| compound | space group | case | method | result | expt. |
|---|---|---|---|---|---|
| HfTi5N5 | C2/m, monoclinic | niobium substituting for hafnium, 1 in 4 | HSE | density of states within about 0.4 eV of the Fermi energy 0.359 states/eV per atom | - |
| MnP-type platinum monosilicide (001) | - | 8.9 Å film | LDA | density of states within about 0.2 eV of the Fermi energy 0.385 states/eV per atom | - |
| Ca2MnI6 | P-31m, trigonal | 2D sheet, 1 layer | HSEsol | computed bandgap 4.19 eV | - |
| indium sulphide | Imm2, orthorhombic | - | PET-MAD-S 1.6+D3(BJ) (machine-learned potential) | cell volume per atom 25.8 Å³/atom | In2S3 (R-3c): volume 21.83 Å³/atom (diffraction) |